Within r²SCAN, rhombohedral Ca2AgZn3 (R-3m) is found to have a computed Eg of 0.0 eV.

In the lab, CuAlCl4 (P-42c) shows an optical gap of 4.39 eV (powder, diffuse reflectance). Within vdW-DF3-opt2, tetragonal CuAlCl4 (cuprous aluminum chloride) (I-4) is found to have a computed Eg of 2.7 eV.

HgTlAs3O6 (R3) was studied in HSE, where its computed Eg equals 2.9 eV.

Within GGA-PBEsol, tetragonal Si2GeSn (P-4m2) (remark: doubtful: the gap is so narrow that the bands may be crossed or inverted) is found to have a computed Eg of 0.1 eV.

Within DD-RSH-CAM, LiSrP (P63/mmc) (on the lattice of LiSrAs) is found to have a computed Eg of 2.1 eV.

Al2In2PAsSb2 (Cm) (-1.5% uniaxial strain along [100]) was studied in HSE, where its computed Eg equals 0.5 eV.

monoclinic Pb3CdSe4 (C2/m) (ε_biax = -1.5% in the (010) plane) was studied in HSE (remark: doubtful: the k-points may have missed a band edge, or a crossing of bands), where its computed Eg equals 1.3 eV.

In experiments on CuI (γ, F-43m) at ambient pressure, the band gap is 3.1 eV (direct). Within GGA-PBEsol, zinc blende cuprous iodide (at a pressure of 2 GPa) is found to have a computed Eg of 1.3 eV.

ZrSnS2Se2 (Pm) was studied in HSE, where its computed Eg equals 0.3 eV.

Within rVV10, tetragonal Hf3Se2 (I4/mmm) (+1% axial strain in the [110] direction) is found to have a computed Eg of 0.0 eV.

TiIrHgAl (F-43m) was studied in HSE, where its computed Eg equals 0.0 eV.

Within HSE, cubic TaCr2Mn (F-43m) (ε_biax = -1.2% in the (111) plane) is found to have a computed Eg of 0.0 eV.